Computed values

| formula | symmetry | case | theory | result | experiment |
|---|---|---|---|---|---|
| Lu$_2$GeC | P6$_3$/mmc | wavelength: 450, thickness: 10 | r2SCAN+rVV10, from the optical spectrum | Drude plasma energy ħω_p 4.73 eV | - |
| Cu$_2$GaBSe$_4$ | I$\bar{4}$ | - | r2SCAN | m*$_{DOS}$,e 0.14 m_e; minimum directional electron effective mass 0.15 m_e; heaviest principal electron mass 0.15 m_e; energy of the next band above the CBM at the same k-point, relative to the CBM 0.73 eV; hole density-of-states effective mass 1.22 m_e; minimum eigenvalue of the hole effective-mass tensor 0.68 m_e | - |
| Ca2Pd4As3 | I-4m2 | - | r2SCAN | volumetric mass density 6.83 g/cm3; decomposition energy (negative if stable) 9 meV per atom; cohesive energy 4.10 eV/atom; D(E$_F$) 0.37 per eV per atom | - |
| ordered AgTe$_{0.25}$S$_{1.75}$ | R3 | - | r2SCAN | atomic volume 21.0 Å^3/atom | - |
| SrZnAsP | P21/m | - | r2SCAN+rVV10 | net spin moment 0.00 Bohr magnetons per atom | - |
| Cs$_2$PdC$_2$ | P$\bar{3}$m1 | - | r2SCAN+rVV10 | calculated E$_P$ at the smallest direct gap 2.23 eV | - |
| LiMgPdSb | F-43m | - | r2SCAN | heat of formation -0.61 eV/atom | - |
| AlSn$_2$TaO$_6$ | P$\bar{3}$1c | - | HSE06 | heat of formation -2.31 eV/atom | - |
| CsTaSeF$_4$ | P4 | - | r2SCAN+rVV10 | atomic volume 21.9 Å^3/atom | - |
| MgPtGa | Pnma | - | r2SCAN, from the optical spectrum | Drude plasma energy ħω_p 5.92 eV | - |
| Na$_4$Cr$_2$O$_8$·3H$_2$O | Fdd2 | - | r2SCAN | total (electronic + ionic) dielectric constant 6.2 | - |
| RbNaZnTe2 | Cmc21 | - | HSE06 | calculated minimum direct energy gap 2.45 eV | - |
| HfTiSi | I4/mmm | - | isotropic Eliashberg theory in PBEsol | superconducting critical temperature T$_c$ from the isotropic Eliashberg equations 1.6 K | - |
| ZrNbFe$_3$Co | R3m | - | r2SCAN | volumetric mass density 8.02 g/cm3; decomposition energy (negative if stable) 84 meV per atom; cohesive energy 5.23 eV/atom; D(E$_F$) 1.03 per eV per atom | - |
| Ti$_6$CO$_2$ | P$\bar{3}$1m | - | r2SCAN | net spin moment 0.00 Bohr magnetons per atom | - |
| Li$_8$Zr$_5$S$_{14}$ | C2/m | - | r2SCAN | net spin moment 0.00 Bohr magnetons per atom | - |
| HfAsTe | Immm | wavelength: 633, thickness: 10 | r2SCAN+D4, for the best-conducting or the mean polarisation | energy of the lowest-lying plasmon mode for the most conducting or the mean polarization 19.22 eV | - |
| Ca$_2$AgGa | Fm$\bar{3}$m | - | PBE | heat of formation -0.37 eV/atom | - |
| wurtzite MnO | - | - | HSE06 | calculated VBM–CBM gap 1.97 eV | MnO (Fm-3m): band gap 3.6 eV (298 K) |
| RbTe4 | P21/c | - | a learned potential, harmonic, on a structure that the potential relaxed and DFT didn't | MLIP-predicted lowest ω$_{opt}$(Γ) (< 0 if imaginary) 12 cm⁻¹; ω$_{max}$(Γ) (MLIP, no LO-TO splitting) 179 cm⁻¹; minimum phonon frequency over cell-doubling q-points with a machine-learned interatomic potential (negative values denote imaginary frequencies) 10 cm⁻¹; MLIP minimum phonon frequency ω$_{min}$ (negative if imaginary, otherwise 0) 0 cm⁻¹; maximum phonon frequency (machine-learning potential) 180 cm⁻¹; average vibrational frequency calculated with a machine-learned force field 81 cm⁻¹ | - |
| BaB$_2$C$_6$ | P6/mmm | - | r2SCAN | net spin moment 0.00 Bohr magnetons per atom | - |
| Cs$_2$Pd$_3$S$_4$ | Fmmm | - | r2SCAN+rVV10 | atomic volume 25.9 Å^3/atom | Cs2Pd3S4 (C2/m): volume 25.94 Å³/atom (diffraction) |
| In$_2$AsSeBr | P3m1 | - | HSE06 | net spin moment 0.00 Bohr magnetons per atom | - |
| K2W2O7 | P21/c | - | DD-r2SCANH with spin-orbit coupling | calculated VBM–CBM gap 4.91 eV | - |
| CuBS2 | I-42d | carriers: electrons | a thermal average over PBEsol's bands (fitted to HSE06's, with spin-orbit coupling) | electron conductivity mass m*$_c$ from the HSE06 band structure 0.426 m_e | - |
| TlPb$_2$Br$_5$ | I4/mcm | - | HSE06+D3 | heat of formation -0.99 eV/atom | - |
| Cs6WO6 | R-3 | - | HSE06 | calculated VBM–CBM gap 3.32 eV | - |
| LaSI | Pbca | - | r2SCAN+rVV10 | atomic volume 31.8 Å^3/atom | - |
| ordered Na$_{1.5}$Li$_{2.5}$SiO$_4$ | I4$_1$ | temperature: 300 | self-consistent phonons (a learned potential corrected by r2SCAN, on DFT's structure as the potential relaxed it when warm) | minimum static SCPH frequency in the supercell at 300 K with a machine-learned potential corrected to r2SCAN 52 cm⁻¹; SCPH static frequency of the lowest cell-doubling phonon at 300 K with an r2SCAN-corrected MLIP 52 cm⁻¹; static frequency of the lowest-lying zone-centre optic mode at 300 K by SCPH with an interatomic potential corrected to the r2SCAN level 55 cm⁻¹; static ω of the lowest optical phonon at Γ (if polar, T = 300 K, SCPH, r²SCAN-corrected ML potential) 55 cm⁻¹; anharmonicity score σ^A with quantum zero-point fluctuations at 300 K from SCPH using an r2SCAN-corrected machine-learned potential 0.22; V(300 K) from SCPH with an ML potential corrected to r²SCAN 10.88 Å^3/atom | - |
| ZrGe | Cmcm | temperature: 300 | PET-OMAD, anharmonic (SCPH), static frequency at 300 K, on a structure that the potential relaxed and DFT didn't | static SCPH frequency of the lowest zone-center optical mode at 300 K using an MLIP 103 cm⁻¹ | - |
| half-Heusler ZrIrAs | F$\bar{4}$3m | - | PET-OMAD, Reuss's bound at 300 K (on a structure that the potential relaxed and DFT didn't) | Reuss bulk modulus at 300 K from a machine-learning interatomic potential 163 GPa | - |
| AsTeI | P3m1 | start: r²SCAN | GW (G₀W₀@r2SCAN) | calculated VBM–CBM gap 1.44 eV | - |